Relaxed structures from a DFT study of Ir on W's site in WO3 (P21/c)

They can include metastable forms and reference structures, such as a clean host or a free molecule. Learned potentials proposed many of the starting structures, and made any amorphous part.

A periodic cell (IrO48W15, charge +3), relaxed in HSE06 with forces of up to 0.24 eV/Å left:
64
Lattice="0 -10.3897 0 10.5708 0 0.0118 5.0934 -5.1948 7.7434" pbc="T T T"
O 3.897 -6.781 0.05
O 1.343 -8.768 0.142
O 9.367 -6.817 0.111
O 4.01 -1.543 0.072
O 9.22 -1.509 0.1
O 5 -4.991 1.649
O 4.981 -10.174 1.742
W 6.531 -9.204 1.678
O 7.628 -5.4 1.708
O 10.325 -5.042 1.732
W 1.239 -4.003 1.667
W 6.42 -3.932 1.656
O 7.701 -10.606 1.789
O 2.378 -10.474 1.764
O 10.338 -10.092 1.808
O 2.458 -5.346 1.814
Ir 11.802 -9.078 1.904
O 8.098 -8.009 2.125
O 5.463 -7.575 2.073
O 2.747 -2.689 2.109
O 10.718 -2.378 2.053
W 3.953 -11.772 2.23
O 2.764 -7.989 2.228
O 10.834 -7.59 2.212
W 3.944 -6.588 2.216
W 9.018 -6.465 2.155
O 8.044 -2.898 2.228
O 5.481 -2.381 2.2
W 9.124 -1.505 2.199
O 11.799 -9.41 3.827
O 6.455 -9.317 3.818
O 6.429 -4.269 3.769
O 11.759 -4.103 3.814
O 3.868 -11.427 3.925
O 9.225 -11.441 3.875
O 3.99 -6.236 3.912
O 9.134 -6.232 3.869
W 6.474 -3.848 5.446
O 7.668 -12.918 5.529
W 6.48 -9.008 5.532
W 11.755 -3.811 5.53
O 5.009 -13.173 5.621
O 10.266 -13.155 5.646
O 12.975 -12.891 5.641
W 11.769 -9.01 5.595
O 10.299 -7.964 5.605
O 7.694 -7.687 5.604
O 12.979 -7.715 5.602
O 4.994 -7.936 5.676
O 7.873 -10.326 5.943
O 13.184 -5.13 5.947
O 5.281 -10.545 6.01
O 10.575 -5.356 5.992
O 7.876 -5.095 6.032
W 9.135 -11.624 6.091
W 14.437 -11.629 6.13
O 10.57 -10.538 6.072
O 13.167 -10.328 6.092
W 9.133 -6.411 6.104
W 14.456 -6.398 6.122
O 5.319 -5.304 6.14
O 11.716 -14.102 7.718
O 6.446 -8.898 7.707
O 11.689 -8.777 7.706

A periodic cell (IrO48W15, charge +2, net moment 1 μB), relaxed in HSE06 with forces of up to 0.19 eV/Å left:
64
Lattice="0 -10.3897 0 10.5708 0 0.0118 5.0934 -5.1948 7.7434" pbc="T T T"
O 3.925 -6.76 0.046
O 9.292 -6.766 0.049
O 4.018 -1.577 0.038
O 1.3 -8.757 0.082
O 9.25 -1.5 0.086
O 2.447 -10.497 1.648
W 1.219 -3.961 1.649
W 6.556 -4.016 1.635
O 7.757 -10.525 1.749
O 5.032 -10.206 1.703
W 6.521 -9.169 1.661
O 7.716 -5.379 1.693
O 5.024 -5.002 1.698
O 10.312 -4.982 1.724
O 10.405 -10.11 1.81
Ir 1.291 -9.094 1.807
O 2.429 -5.334 1.753
O 8.042 -7.949 2.136
O 5.394 -7.597 2.102
O 2.761 -2.718 2.097
O 10.733 -2.325 2.085
W 4.006 -11.825 2.189
W 9.142 -11.823 2.201
O 2.716 -7.973 2.158
O 10.746 -7.573 2.17
W 9.207 -6.583 2.199
W 3.942 -6.5 2.179
O 8.057 -2.829 2.177
O 5.502 -2.424 2.157
O 11.828 -9.373 3.799
O 6.463 -9.334 3.807
O 6.488 -4.226 3.777
O 11.757 -4.118 3.805
O 3.911 -11.443 3.881
O 9.162 -11.432 3.895
O 3.895 -6.222 3.888
O 9.148 -6.213 3.897
W 6.448 -8.989 5.516
W 11.762 -9.008 5.54
W 6.471 -3.842 5.464
W 11.732 -3.79 5.516
O 4.978 -13.194 5.606
O 10.233 -13.16 5.614
O 7.637 -12.879 5.576
O 12.937 -12.857 5.594
O 4.947 -7.952 5.622
O 10.265 -7.98 5.585
O 7.65 -7.658 5.584
O 12.937 -7.666 5.609
O 5.306 -10.555 5.996
O 10.584 -10.552 6.021
O 7.891 -10.277 5.973
O 13.188 -10.288 5.997
O 10.59 -5.36 5.997
O 7.892 -5.077 6.035
O 13.191 -5.081 5.978
W 9.117 -11.596 6.079
W 14.431 -11.618 6.082
W 9.138 -6.413 6.075
W 14.419 -6.391 6.107
O 5.319 -5.344 6.052
O 11.694 -14.032 7.705
O 6.402 -8.838 7.689
O 11.702 -8.834 7.683

A periodic cell (IrO48W15, charge +1, net moment 2 μB), relaxed in HSE06 with forces of up to 0.20 eV/Å left:
64
Lattice="0 -10.3897 0 10.5708 0 0.0118 5.0934 -5.1948 7.7434" pbc="T T T"
O 3.949 -6.767 0.046
O 9.257 -6.76 0.049
O 3.988 -1.581 0.028
O 1.35 -8.767 0.091
O 9.278 -1.503 0.084
W 6.52 -3.996 1.642
O 2.435 -10.544 1.696
O 7.755 -10.524 1.745
O 5.051 -10.216 1.708
W 6.53 -9.173 1.66
O 2.444 -5.341 1.748
O 7.723 -5.334 1.722
O 5.033 -5.026 1.705
O 10.326 -5.009 1.72
W 1.237 -3.984 1.654
O 10.344 -10.113 1.813
Ir 1.283 -9.123 1.806
O 8.018 -7.933 2.15
O 5.42 -7.605 2.12
O 2.744 -2.741 2.131
O 5.443 -2.423 2.129
O 10.713 -2.39 2.118
W 3.938 -11.79 2.191
W 9.174 -11.811 2.208
O 2.752 -7.966 2.192
O 10.708 -7.592 2.154
W 3.93 -6.561 2.208
W 9.203 -6.582 2.207
O 8.026 -2.776 2.167
O 6.469 -9.354 3.824
O 11.826 -9.365 3.819
O 6.478 -4.193 3.799
O 11.762 -4.157 3.825
O 3.902 -11.435 3.895
O 9.179 -11.416 3.905
O 3.911 -6.217 3.913
O 9.157 -6.21 3.91
W 6.453 -8.999 5.528
W 6.477 -3.83 5.487
W 11.736 -3.801 5.529
O 4.977 -13.19 5.635
O 10.235 -13.165 5.609
O 7.642 -12.862 5.581
O 12.935 -12.857 5.586
W 11.761 -8.999 5.55
O 4.95 -7.961 5.626
O 10.256 -7.978 5.586
O 7.644 -7.656 5.58
O 12.938 -7.654 5.621
O 5.308 -10.561 6.013
O 10.596 -10.554 6.024
O 7.903 -10.273 5.99
O 13.192 -10.277 6.002
O 10.595 -5.366 6.017
O 7.9 -5.067 6.027
O 13.202 -5.077 5.996
W 9.13 -11.599 6.085
W 14.423 -11.615 6.086
W 9.134 -6.412 6.069
W 14.433 -6.391 6.105
O 5.331 -5.344 6.055
O 11.697 -14.028 7.698
O 6.41 -8.837 7.693
O 11.685 -8.829 7.682

A periodic cell (IrO48W15, net moment 3 μB), relaxed in HSE06 with forces of up to 0.18 eV/Å left:
64
Lattice="0 -10.3897 0 10.5708 0 0.0118 5.0934 -5.1948 7.7434" pbc="T T T"
O 4.011 -6.736 0.042
O 9.227 -6.737 0.046
O 3.97 -1.579 0.029
O 9.26 -1.574 0.034
O 1.32 -8.827 0.07
O 7.753 -10.513 1.724
O 5.066 -10.218 1.719
W 6.54 -9.165 1.657
O 2.468 -5.328 1.726
O 10.353 -5.031 1.73
W 1.258 -3.977 1.654
W 6.55 -3.917 1.656
O 2.466 -10.545 1.755
O 10.352 -10.237 1.755
Ir 1.271 -9.116 1.821
O 7.743 -5.31 1.764
O 5.081 -5.016 1.756
O 2.767 -7.923 2.135
O 8.012 -7.93 2.148
O 5.434 -7.61 2.142
O 10.674 -7.616 2.134
O 2.738 -2.753 2.141
O 8.022 -2.727 2.11
O 5.415 -2.412 2.1
O 10.709 -2.429 2.142
W 3.889 -11.745 2.193
W 9.24 -11.732 2.194
W 9.186 -6.553 2.207
W 3.951 -6.549 2.202
O 6.491 -9.375 3.828
O 11.786 -9.354 3.816
O 11.775 -4.182 3.835
O 6.494 -4.136 3.844
O 3.913 -11.445 3.912
O 9.148 -11.443 3.913
O 3.898 -6.214 3.918
O 9.167 -6.219 3.921
W 6.453 -9.002 5.527
W 11.754 -9.011 5.546
W 6.467 -3.832 5.542
W 11.735 -3.806 5.534
O 10.219 -13.188 5.599
O 12.914 -12.843 5.585
O 4.94 -7.985 5.59
O 10.234 -7.994 5.606
O 7.628 -7.646 5.58
O 12.911 -7.647 5.597
O 4.947 -13.197 5.665
O 7.62 -12.847 5.655
O 5.317 -10.571 6.023
O 10.61 -10.574 5.987
O 7.918 -10.26 6.003
O 13.2 -10.262 5.973
O 5.332 -5.369 6.049
O 10.604 -5.38 6.028
O 7.911 -5.065 6.02
O 13.204 -5.066 6.01
W 9.129 -11.604 6.075
W 14.426 -11.619 6.08
W 9.138 -6.422 6.071
W 14.42 -6.404 6.077
O 11.684 -14.014 7.691
O 6.401 -8.828 7.688
O 11.687 -8.845 7.675

A periodic cell (IrO48W15, charge -1, net moment 2 μB), relaxed in HSE06 with forces of up to 0.17 eV/Å left:
64
Lattice="0 -10.3897 0 10.5708 0 0.0118 5.0934 -5.1948 7.7434" pbc="T T T"
O 4.021 -6.731 0.028
O 9.205 -6.733 0.029
O 3.963 -1.59 0.018
O 9.262 -1.586 0.025
O 1.33 -8.835 0.062
O 7.743 -10.531 1.724
O 5.092 -10.233 1.724
W 6.553 -9.15 1.657
O 2.459 -5.344 1.72
O 10.356 -5.048 1.724
W 1.268 -3.961 1.657
W 6.559 -3.877 1.653
O 2.498 -10.571 1.766
O 10.356 -10.293 1.775
Ir 1.283 -9.081 1.81
O 7.723 -5.317 1.765
O 5.085 -5.015 1.76
O 2.783 -7.898 2.136
O 7.989 -7.932 2.148
O 5.43 -7.621 2.137
O 10.619 -7.623 2.125
O 8.013 -2.731 2.098
O 5.397 -2.425 2.084
W 3.852 -11.71 2.187
W 9.264 -11.687 2.188
W 3.957 -6.534 2.205
W 9.188 -6.533 2.205
O 2.734 -2.786 2.151
O 10.683 -2.489 2.158
O 6.494 -9.383 3.841
O 11.793 -9.322 3.806
O 3.912 -11.449 3.919
O 9.147 -11.445 3.92
O 3.91 -6.205 3.93
O 9.159 -6.21 3.929
O 11.777 -4.21 3.851
O 6.495 -4.129 3.87
W 6.453 -9.002 5.537
W 11.755 -9.005 5.543
W 11.736 -3.81 5.543
O 10.214 -13.2 5.596
O 12.903 -12.836 5.574
O 4.933 -7.997 5.588
O 10.223 -8.002 5.594
O 7.617 -7.636 5.578
O 12.902 -7.63 5.592
W 6.468 -3.827 5.567
O 4.938 -13.204 5.678
O 7.613 -12.833 5.666
O 5.324 -10.58 6.03
O 10.623 -10.58 5.971
O 7.93 -10.248 6.006
O 13.208 -10.248 5.956
O 10.615 -5.392 6.039
O 7.925 -5.055 6.028
O 13.219 -5.055 6.021
W 9.135 -11.602 6.061
W 14.423 -11.617 6.065
W 9.14 -6.423 6.062
W 14.424 -6.405 6.07
O 5.344 -5.38 6.062
O 11.69 -14.013 7.684
O 6.404 -8.824 7.685
O 11.688 -8.842 7.658

A periodic cell (IrO48W15, charge -2, net moment 1 μB), relaxed in HSE06 with forces of up to 0.17 eV/Å left:
64
Lattice="0 -10.3897 0 10.5708 0 0.0118 5.0934 -5.1948 7.7434" pbc="T T T"
O 4.05 -6.704 0.033
O 3.973 -1.579 0.015
O 9.277 -1.572 0.036
O 7.737 -10.541 1.715
O 5.103 -10.23 1.727
W 6.568 -9.132 1.658
O 2.438 -5.355 1.712
O 10.344 -5.024 1.728
W 1.277 -3.942 1.659
W 6.55 -3.888 1.72
O 2.512 -10.589 1.752
O 10.356 -10.292 1.8
Ir 1.278 -9.093 1.79
O 7.701 -5.337 1.846
O 5.061 -5.021 1.829
O 10.61 -7.615 2.015
O 2.772 -7.911 2.077
O 7.997 -7.947 2.126
O 5.42 -7.63 2.147
O 2.746 -2.798 2.135
O 8.031 -2.745 2.105
O 5.412 -2.43 2.092
W 3.856 -11.69 2.162
W 9.255 -11.687 2.188
W 3.937 -6.544 2.203
W 9.215 -6.527 2.18
O 10.693 -2.478 2.165
O 6.506 -9.38 3.841
O 11.79 -9.258 3.808
O 11.782 -4.208 3.849
O 3.914 -11.443 3.907
O 9.131 -11.44 3.922
O 3.843 -6.254 3.933
O 9.224 -6.272 3.923
O 6.499 -4.073 3.956
W 6.45 -8.991 5.537
W 11.731 -3.802 5.542
O 10.201 -13.21 5.595
O 12.875 -12.813 5.566
W 11.76 -9.025 5.55
O 4.916 -8.014 5.585
O 10.209 -8.031 5.638
O 7.603 -7.623 5.579
W 6.469 -14.199 5.703
O 4.889 -13.195 5.673
O 7.615 -12.787 5.702
O 12.876 -7.616 5.655
O 10.639 -10.601 5.939
O 13.221 -10.232 5.914
W 14.441 -11.623 6.035
O 5.344 -10.583 6.023
O 7.952 -10.215 6.02
W 9.167 -6.429 6.045
O 5.336 -5.419 6.011
O 10.651 -5.405 6.036
O 7.977 -5.065 5.966
O 13.233 -5.027 6.029
W 9.123 -11.596 6.06
W 14.405 -6.407 6.07
O 6.422 -14.098 7.677
O 11.684 -14.003 7.682
O 11.684 -8.908 7.71
O 6.397 -8.812 7.683
O 14.26 -11.878 7.753

A periodic cell (IrO48W15, charge -3), relaxed in HSE06 with forces of up to 0.15 eV/Å left:
64
Lattice="0 -10.3897 0 10.5708 0 0.0118 5.0934 -5.1948 7.7434" pbc="T T T"
O 4.045 -6.699 0.013
O 9.171 -6.688 0.012
O 3.961 -1.569 0.021
O 9.266 -1.583 0.022
O 7.72 -10.554 1.704
O 5.099 -10.223 1.723
W 6.569 -9.127 1.656
O 2.442 -5.346 1.707
O 10.354 -5.031 1.723
W 1.277 -3.935 1.655
O 2.514 -10.575 1.79
O 10.347 -10.311 1.76
Ir 1.283 -9.088 1.821
O 5.06 -5.02 1.847
W 6.559 -3.887 1.776
O 7.704 -5.363 1.867
O 10.609 -7.624 2.028
O 8.009 -7.969 2.128
O 2.785 -7.893 2.055
O 5.429 -7.63 2.14
O 2.742 -2.791 2.138
O 8.034 -2.762 2.111
O 5.407 -2.423 2.104
W 3.857 -11.684 2.165
W 9.265 -11.669 2.156
W 3.934 -6.546 2.196
W 9.218 -6.529 2.182
O 10.695 -2.486 2.154
O 6.507 -9.383 3.838
O 11.789 -9.24 3.834
O 11.786 -4.21 3.846
O 3.918 -11.434 3.916
O 9.144 -11.429 3.9
O 3.827 -6.268 3.94
O 9.238 -6.281 3.931
O 6.497 -4.071 3.965
W 6.454 -8.99 5.535
W 11.735 -3.801 5.54
O 10.198 -13.221 5.588
O 12.865 -12.802 5.563
W 11.749 -9.034 5.574
O 4.911 -8.029 5.58
O 7.593 -7.609 5.574
O 4.869 -13.19 5.67
O 7.617 -12.754 5.653
O 10.195 -8.039 5.666
O 12.861 -7.611 5.679
W 6.461 -14.192 5.763
O 10.639 -10.619 5.927
O 13.227 -10.229 5.929
W 9.105 -11.605 6.038
W 14.446 -11.622 6.035
O 5.353 -10.586 6.03
O 7.96 -10.192 6.011
W 9.167 -6.424 6.046
W 14.397 -6.412 6.046
O 5.329 -5.439 5.984
O 10.662 -5.41 6.04
O 7.996 -5.058 5.961
O 13.236 -5.014 6.024
O 6.435 -14.111 7.609
O 11.686 -13.997 7.676
O 11.684 -8.927 7.748
O 6.401 -8.807 7.677

A periodic cell (IrO48W15, charge +3), relaxed in DD-RSH-CAM with forces of up to 0.20 eV/Å left:
64
Lattice="0 -10.3897 0 10.5708 0 0.0118 5.0934 -5.1948 7.7434" pbc="T T T"
O 1.337 -8.821 0.117
O 3.873 -6.731 0.054
O 9.356 -6.728 0.088
O 3.97 -1.444 0.086
O 9.239 -1.429 0.104
W 6.521 -9.197 1.689
O 5.078 -5.05 1.716
W 1.232 -3.968 1.681
W 6.509 -3.969 1.665
O 7.795 -10.513 1.846
O 5.058 -10.245 1.793
O 10.46 -10.117 1.836
Ir 1.264 -9.066 1.79
O 2.498 -5.31 1.849
O 7.743 -5.34 1.771
O 10.395 -5.082 1.81
O 2.369 -10.408 1.864
O 5.373 -7.639 2.031
O 10.697 -2.391 2.023
O 2.666 -7.975 2.138
O 8.052 -7.939 2.076
O 10.789 -7.68 2.134
O 2.73 -2.682 2.051
O 5.446 -2.449 2.142
W 3.98 -11.819 2.208
W 9.137 -11.84 2.208
W 3.951 -6.514 2.179
W 9.096 -6.506 2.181
O 8.02 -2.804 2.172
O 6.464 -9.243 3.827
O 6.452 -4.195 3.767
O 11.762 -4.034 3.831
O 3.872 -11.514 3.895
O 9.219 -11.514 3.894
O 11.771 -9.296 3.851
O 3.941 -6.319 3.876
O 9.154 -6.318 3.882
W 6.471 -3.85 5.446
W 6.462 -9.001 5.538
W 11.746 -3.804 5.542
O 7.694 -12.963 5.584
W 11.761 -9.009 5.573
O 5.04 -13.147 5.653
O 10.3 -13.123 5.7
O 13 -12.94 5.702
O 5.017 -7.914 5.711
O 10.315 -7.928 5.699
O 13.002 -7.75 5.672
O 7.711 -7.734 5.678
O 7.828 -10.367 5.91
O 13.133 -5.175 5.915
O 5.236 -10.514 5.95
O 10.512 -10.509 6.041
O 13.125 -10.372 6.009
O 5.256 -5.296 6.033
O 10.517 -5.32 5.961
O 7.825 -5.15 5.968
W 9.115 -11.611 6.091
W 14.426 -11.623 6.113
W 9.126 -6.416 6.11
W 14.421 -6.402 6.127
O 11.702 -14.16 7.739
O 6.413 -8.958 7.726
O 11.71 -8.872 7.728

A periodic cell (IrO48W15, charge +3), relaxed in DD-RSH-CAM with forces of up to 0.26 eV/Å left:
64
Lattice="0 -10.3897 0 10.5708 0 0.0118 5.0934 -5.1948 7.7434" pbc="T T T"
O 3.896 -6.707 0.039
O 4.072 -1.528 0.045
O 1.366 -8.789 0.147
O 9.383 -6.767 0.121
O 9.245 -1.407 0.106
O 2.425 -10.554 1.617
W 6.432 -3.914 1.643
W 6.506 -9.224 1.692
O 7.642 -5.35 1.723
O 5.021 -4.992 1.686
W 1.208 -4.01 1.682
O 7.71 -10.572 1.844
O 4.973 -10.203 1.808
O 10.324 -5.038 1.782
O 10.361 -10.076 1.871
Ir 1.282 -9.03 1.921
O 2.455 -5.344 1.871
O 5.395 -7.607 2.031
O 10.697 -2.401 2.02
O 8.018 -7.963 2.066
W 8.979 -6.472 2.144
O 2.734 -2.677 2.065
W 3.95 -11.798 2.244
O 2.758 -7.973 2.206
O 10.802 -7.514 2.237
W 3.958 -6.531 2.21
O 8.028 -2.855 2.163
O 5.475 -2.395 2.155
W 9.132 -1.493 2.188
O 11.848 -9.374 3.849
O 6.442 -9.249 3.834
O 9.09 -6.298 3.848
O 6.444 -4.209 3.759
O 11.767 -4.032 3.828
O 3.852 -11.518 3.93
O 9.232 -11.499 3.862
O 3.998 -6.272 3.902
W 6.503 -3.856 5.432
W 6.472 -9.009 5.544
W 11.753 -3.812 5.539
O 7.735 -12.978 5.558
W 11.787 -9.016 5.587
O 10.357 -7.92 5.603
O 5.089 -13.136 5.688
O 10.327 -13.105 5.692
O 13.03 -12.965 5.722
O 5.04 -7.898 5.731
O 7.734 -7.751 5.665
O 13.034 -7.769 5.668
O 7.82 -10.382 5.892
O 10.517 -5.314 5.925
O 13.134 -5.191 5.908
O 5.225 -10.51 5.971
O 10.518 -10.49 6.027
O 7.825 -5.157 6.017
W 9.129 -11.609 6.085
W 14.436 -11.639 6.137
O 13.13 -10.394 6.067
W 9.14 -6.432 6.095
W 14.449 -6.387 6.123
O 5.269 -5.269 6.065
O 11.677 -14.191 7.739
O 6.437 -8.976 7.728
O 11.672 -8.818 7.7

A periodic cell (IrO48W15, charge +2, net moment 1 μB), relaxed in DD-RSH-CAM with forces of up to 0.14 eV/Å left:
64
Lattice="0 -10.3897 0 10.5708 0 0.0118 5.0934 -5.1948 7.7434" pbc="T T T"
O 9.321 -6.71 0.046
O 4.072 -1.522 0.027
O 9.164 -1.51 0.043
O 1.264 -8.819 0.097
O 3.869 -6.724 0.078
W 6.653 -3.951 1.615
O 2.521 -10.471 1.664
O 10.388 -10.248 1.696
W 6.54 -9.138 1.675
O 7.74 -5.336 1.69
O 5.074 -4.94 1.727
W 1.229 -3.949 1.66
O 7.815 -10.476 1.832
O 5.083 -10.214 1.779
Ir 1.293 -9.083 1.847
O 2.469 -5.263 1.801
O 10.349 -4.999 1.788
O 5.406 -7.573 2.023
O 2.735 -2.649 2.037
O 10.702 -2.313 2.038
O 2.761 -7.927 2.107
O 7.996 -7.897 2.077
W 4.053 -6.381 2.129
O 5.491 -2.436 2.126
W 4.028 -11.822 2.197
W 9.157 -11.776 2.232
O 10.673 -7.619 2.193
W 9.224 -6.583 2.204
O 8.044 -2.786 2.151
O 11.781 -9.398 3.805
O 6.466 -9.257 3.822
O 3.909 -6.284 3.838
O 6.501 -4.189 3.788
O 11.744 -4.011 3.807
O 3.907 -11.507 3.884
O 9.169 -11.514 3.928
O 9.099 -6.251 3.889
W 6.445 -8.992 5.527
W 11.752 -9.033 5.527
W 6.458 -3.866 5.467
W 11.735 -3.795 5.52
O 5.032 -13.144 5.627
O 10.322 -7.939 5.593
O 12.987 -7.758 5.577
O 10.288 -13.111 5.7
O 7.684 -12.972 5.654
O 12.992 -12.937 5.666
O 5.005 -7.901 5.652
O 7.71 -7.741 5.656
O 7.815 -10.368 5.933
O 10.514 -5.308 5.925
O 13.103 -5.169 5.897
O 5.233 -10.499 5.954
O 10.488 -10.507 6.041
O 13.113 -10.373 5.965
O 5.222 -5.297 6.031
O 7.81 -5.164 6.027
W 9.091 -11.616 6.097
W 14.426 -11.624 6.086
W 9.126 -6.418 6.072
W 14.381 -6.419 6.097
O 11.704 -14.134 7.718
O 6.385 -8.898 7.703
O 11.74 -8.833 7.67

A periodic cell (IrO48W15, net moment 3 μB), relaxed in DD-RSH-CAM with forces of up to 0.25 eV/Å left:
64
Lattice="0 -10.3897 0 10.5708 0 0.0118 5.0934 -5.1948 7.7434" pbc="T T T"
O 9.258 -6.72 0.035
O 3.999 -6.65 0.035
O 3.99 -1.516 0.025
O 9.245 -1.495 0.026
O 1.269 -8.868 0.088
W 6.629 -3.955 1.635
O 2.48 -10.458 1.745
W 6.51 -9.168 1.663
O 7.824 -5.291 1.749
W 1.232 -3.975 1.657
O 7.715 -10.49 1.804
O 10.345 -10.306 1.833
O 5.031 -10.227 1.754
Ir 1.283 -9.109 1.843
O 2.553 -5.208 1.797
O 10.432 -5.118 1.757
O 5.174 -5.043 1.785
O 7.971 -2.688 2.048
O 7.959 -7.901 2.101
O 2.732 -7.826 2.101
O 10.619 -7.684 2.138
O 5.39 -7.631 2.087
O 2.668 -2.625 2.076
O 5.39 -2.465 2.089
O 10.626 -2.508 2.105
W 3.97 -11.801 2.198
W 9.248 -11.698 2.198
W 9.194 -6.604 2.206
W 3.946 -6.528 2.203
O 6.453 -9.301 3.84
O 11.807 -9.308 3.828
O 6.53 -4.091 3.829
O 11.768 -4.102 3.842
O 3.919 -11.502 3.901
O 9.133 -11.525 3.918
O 9.146 -6.285 3.908
O 3.93 -6.25 3.917
W 6.456 -9.007 5.539
W 6.472 -3.829 5.519
W 11.741 -3.808 5.54
O 12.967 -12.905 5.64
W 11.769 -9.002 5.552
O 10.302 -7.94 5.634
O 7.688 -7.715 5.631
O 12.978 -7.705 5.628
O 5.006 -13.149 5.656
O 10.277 -13.134 5.656
O 7.669 -12.921 5.728
O 5 -7.925 5.652
O 10.546 -10.515 5.948
O 7.852 -10.325 5.941
O 13.151 -10.333 5.943
O 5.257 -10.522 5.987
O 5.282 -5.302 6.028
O 10.54 -5.33 5.97
O 7.852 -5.132 5.98
O 13.146 -5.124 5.953
W 9.13 -11.597 6.071
W 14.422 -11.623 6.08
W 9.127 -6.42 6.067
W 14.421 -6.395 6.076
O 11.675 -14.094 7.703
O 6.394 -8.889 7.697
O 11.712 -8.901 7.661

A periodic cell (IrO48W15, charge -1, net moment 2 μB), relaxed in DD-RSH-CAM with forces of up to 0.22 eV/Å left:
64
Lattice="0 -10.3897 0 10.5708 0 0.0118 5.0934 -5.1948 7.7434" pbc="T T T"
O 4.023 -6.653 0.019
O 9.207 -6.657 0.02
O 3.966 -1.51 0.01
O 9.266 -1.505 0.018
O 1.328 -8.92 0.092
W 6.561 -3.881 1.642
W 6.555 -9.155 1.659
W 1.268 -3.965 1.658
O 2.557 -10.521 1.833
O 7.788 -10.477 1.784
O 5.144 -10.279 1.772
O 10.397 -10.342 1.844
Ir 1.283 -9.083 1.827
O 2.505 -5.29 1.779
O 7.772 -5.259 1.813
O 5.138 -5.058 1.802
O 10.409 -5.098 1.771
O 7.963 -2.676 2.037
O 5.349 -2.472 2.025
O 7.94 -7.877 2.091
O 2.748 -7.845 2.087
O 5.383 -7.665 2.082
O 10.562 -7.669 2.078
O 2.686 -2.732 2.094
O 10.629 -2.536 2.1
W 3.855 -11.711 2.19
W 9.265 -11.692 2.192
W 3.955 -6.538 2.204
W 9.186 -6.539 2.203
O 6.486 -9.305 3.847
O 11.787 -9.248 3.817
O 3.925 -11.532 3.918
O 9.143 -11.526 3.917
O 3.918 -6.274 3.924
O 9.159 -6.283 3.922
O 11.77 -4.131 3.856
O 6.489 -4.049 3.862
W 6.456 -9 5.54
W 11.76 -9.001 5.545
W 6.472 -3.824 5.548
W 11.74 -3.806 5.547
O 10.262 -13.156 5.647
O 12.949 -12.887 5.633
O 4.981 -7.953 5.64
O 10.271 -7.958 5.643
O 7.662 -7.689 5.635
O 12.95 -7.683 5.647
O 4.99 -13.163 5.739
O 7.657 -12.891 5.73
O 10.571 -10.534 5.92
O 7.881 -10.304 5.949
O 13.16 -10.302 5.899
O 5.275 -10.537 5.979
O 5.299 -5.329 6.017
O 10.564 -5.348 5.987
O 7.873 -5.104 5.971
O 13.173 -5.107 5.962
W 9.132 -11.596 6.057
W 14.418 -11.611 6.061
W 9.134 -6.418 6.057
W 14.422 -6.398 6.066
O 11.69 -14.091 7.689
O 6.403 -8.902 7.689
O 11.689 -8.917 7.657

A periodic cell (IrO48W15, charge -2, net moment 1 μB), relaxed in DD-RSH-CAM with forces of up to 0.22 eV/Å left:
64
Lattice="0 -10.3897 0 10.5708 0 0.0118 5.0934 -5.1948 7.7434" pbc="T T T"
O 4.055 -6.622 0.026
O 3.975 -1.501 0.006
O 9.28 -1.491 0.03
W 6.568 -9.137 1.659
W 1.277 -3.946 1.659
W 6.553 -3.892 1.711
O 2.568 -10.539 1.802
O 7.782 -10.486 1.774
O 5.154 -10.276 1.774
Ir 1.279 -9.093 1.791
O 2.484 -5.302 1.772
O 10.398 -5.075 1.775
O 10.397 -10.339 1.867
O 7.753 -5.278 1.898
O 5.115 -5.066 1.878
O 2.739 -7.857 2.027
O 10.553 -7.661 1.964
O 7.981 -2.688 2.047
O 5.363 -2.478 2.036
O 7.944 -7.889 2.072
O 5.374 -7.674 2.092
O 2.696 -2.742 2.078
O 10.641 -2.526 2.107
W 3.859 -11.689 2.166
W 9.258 -11.689 2.194
W 3.935 -6.549 2.203
W 9.215 -6.537 2.179
O 6.498 -9.303 3.846
O 11.785 -9.184 3.816
O 3.919 -11.52 3.904
O 9.128 -11.521 3.922
O 3.849 -6.325 3.928
O 9.228 -6.349 3.914
O 11.775 -4.128 3.853
O 6.492 -4.001 3.962
W 6.453 -8.988 5.54
W 11.763 -9.021 5.546
W 11.735 -3.799 5.546
O 10.247 -13.167 5.645
O 12.92 -12.864 5.627
O 4.963 -7.971 5.636
O 7.647 -7.675 5.636
W 6.473 -14.2 5.696
O 4.938 -13.152 5.734
O 10.255 -7.99 5.687
O 12.924 -7.671 5.708
O 7.662 -12.845 5.77
O 10.59 -10.555 5.889
O 13.172 -10.286 5.855
O 7.928 -5.116 5.907
W 14.434 -11.616 6.036
O 5.295 -10.541 5.971
O 7.902 -10.27 5.964
W 9.16 -6.425 6.042
O 5.289 -5.371 5.967
O 10.601 -5.364 5.982
O 13.186 -5.081 5.972
W 9.123 -11.59 6.058
W 14.403 -6.402 6.067
O 6.427 -14.173 7.69
O 11.682 -14.081 7.686
O 14.263 -11.801 7.745
O 11.685 -8.98 7.714
O 6.395 -8.891 7.686
